DFT results

## (10-10) L11 NiCu surface, 5.7 Å thick
DFT (PBEsol) results
vacuum work function: 4.9 eV

## Ta2BP in R-3m, (11-20) surface, 5.0 Å film
r2SCAN meta-GGA results
vacuum work function: 4.5 eV

## alpha-NiS in P63/mmc, (10-10) surface, 5.9 Å film
DFT (PBEsol) results
vacuum work function: 5.4 eV

## (001) B20 PtGa surface, 9.9 Å thick
r2SCAN meta-GGA results
vacuum work function: 4.7 eV

## C in R-3m, sheet, 3 layers
r²SCAN+rVV10 results
remark: doubtful
vacuum work function: 4.3 eV
experiment: C (graphene monolayer, P63/mmc): work function 4.4 eV (monolayer, UPS)

## W<sub>2</sub>Mo<sub>2</sub>S<sub>5</sub>Se<sub>3</sub>, iodine on the selenium site (site 2 of 3) in a sheet, 16.7% I doping
DFT (PBEsol) results
remark: doubtful: the cell may not be fully relaxed
vacuum work function: 3.7 eV

## (11-20) hexagonal CoCu surface in P-6m2, 6.1 Å thick
DFT (PBE) results
vacuum work function: 3.9 eV

## NiZn, (110) surface slab, roughly 8 angstroms thick
DFT (PBEsol) results
vacuum work function: 4.6 eV

## PbBi, (001) surface slab, ca. 13 Å thick, outermost lead exchanged for tin
DFT (PBEsol) results
vacuum work function: 4.4 eV

## (10-10) trigonal AuCu<sub>3</sub>Sn<sub>4</sub> surface in P-3m1, 7.2 Å thick
PBE+D3(BJ) results
vacuum work function: 4.1 eV

## (001) monoclinic Cu<sub>3</sub>Al<sub>2</sub> surface in C2/m, 4.2 Å thick
PBE+D3(BJ) results
vacuum work function: 4.4 eV

## CdI2-type FeI<sub>2</sub>, two-dimensional structure, 3-layer stack
r²SCAN+rVV10 results
remark: not the ground state
vacuum work function: 5.0 eV

## trigonal TiS<sub>2</sub> in P-3m1, two-dimensional structure, 3-layer stack
PBE+D3(BJ) results
vacuum work function: 5.8 eV

## MnGaSn in P4/nmm, (100) surface, 10.1 Å film
DFT-LDA results
vacuum work function: 4.7 eV

## (10-11) hexagonal close-packed Rh surface, 12.3 Å thick
DFT (PBEsol) results
vacuum work function: 5.2 eV
experiment: Rh (Fm-3m): work function 4.98 eV (thermionic)

## (110) B1 HfC surface, 8.1 Å thick
DFT (PBE) results
vacuum work function: 3.8 eV
experiment: HfC (Fm-3m): work function 3.4 eV